TbCd3 (Cmcm): theory against experiment

### Volume
| source | value | notes |
|---|---|---|
| measured | 23.16 Å³/atom | diffraction |
| r²SCAN | 23.31 Å³/atom | calculated |
| GGA-PBE | 23.98 Å³/atom | calculated |